Formula  Space group  System  Method  Remark  Result  experimental value
AgCr5O8  Pmna, orthorhombic  -  r2SCAN  -  maximum atom-resolved spin moment 3.030 μB  -
KYCu2O4  Amm2  -  PBE  doubtful  maximum atom-resolved spin moment 0.182 μB  -
Sr2CaCr2O7  Cmcm, orthorhombic  -  PBE+U  -  maximum atom-resolved spin moment 2.020 μB  -
InGaV2O8  P-3m1  -  PBE+U  -  maximum atom-resolved spin moment 0.000 μB  -
LiMnTiO4  C2/c, monoclinic  -  r2SCAN  -  maximum atom-resolved spin moment 3.690 μB  -
MnCr2Se2O10  C2/m  -  r2SCAN  -  maximum atom-resolved spin moment 4.570 μB  -
MgFeF4  Cmmm, orthorhombic  -1.5% uniaxial strain along [001]  B3LYP  -  maximum atom-resolved spin moment 3.732 μB  -
Mn5Ag3Al5  R3m, rhombohedral  -  PBE  -  maximum atom-resolved spin moment 3.370 μB  -
Ag2Cu2TeO6  C2/m, monoclinic  on the lattice of Na2Cu2TeO6  PBEsol  -  maximum atom-resolved spin moment 0.509 μB  -
Mn2PCl  P-6m2, hexagonal  -  HSE06  -  maximum atom-resolved spin moment 4.113 μB  -
Gd3CoPd2Ga3  P-6, hexagonal  -  PBE+U  -  maximum atom-resolved spin moment 6.960 μB  -
KTlCr2F6  Fm-3m, cubic  +2% biaxial strain in the (001) plane  PBEsol  -  maximum atom-resolved spin moment 3.695 μB; strain energy E_s 3.981 meV per atom; mean in-plane normal stress in the tension-positive convention 2.508 GPa  -
CdMnSeTe  Cm, monoclinic  -0.5% biaxial strain in the (001) plane  PBEsol  -  maximum atom-resolved spin moment 4.308 μB; strain energy E_s 0.329 meV per atom; mean in-plane normal stress in the tension-positive convention -0.341 GPa  -
manganese metagermanate (MnGeO3)  R3c, rhombohedral  at 5 GPa  r2SCAN  not the ground state  maximum atom-resolved spin moment 4.525 μB  MnGeO3 (orthopyroxene (enstatite type), Pbca) at ambient pressure: ordered moment 4.27 μB (for Mn, 1.1 K, second Mn sublattice, neutron diffraction)
terbium arsenide (TbAs)  I4/mmm, tetragonal  on the lattice of TbP  r2SCAN  -  maximum atom-resolved spin moment 5.825 μB  unstrained TbAs (rock salt): ordered moment 7.7 μB (for Tb)
CdCoF4  Cmmm, orthorhombic  +3% shear strain between [001] and [100]  PBEsol  -  maximum atom-resolved spin moment 2.616 μB; strain energy E_s 1.458 meV per atom; shear stress 1.075 GPa  -
KCo3F7  C2/c  -  r2SCAN  -  maximum atom-resolved spin moment 2.790 μB  -
Rb2Cd3NiF10  P-1  -  r2SCAN  -  maximum atom-resolved spin moment 1.760 μB  -
LaVO2S  P4/mmm, tetragonal  at 8 GPa  r2SCAN  doubtful  maximum atom-resolved spin moment 1.566 μB  -
MnPS3  C2/m  +0.5% biaxial strain in the (001) plane  vdW-DF  -  maximum atom-resolved spin moment 4.379 μB  unstrained MnPS3 (C2/m): ordered moment 4.43 μB (for Mn, by neutron diffraction)
Cu2CdSnO4  P4mm, tetragonal  -  PBE+U  doubtful  maximum atom-resolved spin moment 0.605 μB  -
lead iron tantalate (Pb2FeTaO6)  Fm-3m, cubic  spins ferromagnetic  vdW-DF  -  maximum atom-resolved spin moment 4.057 μB  Pb2FeTaO6 (alloy, R3m): ordered moment 3.08 μB (for Fe, 10 K, neutron powder diffraction)
SrY2CoO5  Immm, orthorhombic  -  PBEsol  doubtful: the k-mesh, or the interpolation on it, may be too coarse  maximum atom-resolved spin moment 1.703 μB  -
LiCoF4  P21/c  spins alternating (001) planes  PBE  -  maximum atom-resolved spin moment 3.016 μB; ΔE vs. the FM-initialized calculation -98.32 meV per Co atom  LiCoF4 (P21/c): ordered moment 3.62 μB (for Co, 2 K, neutron powder diffraction)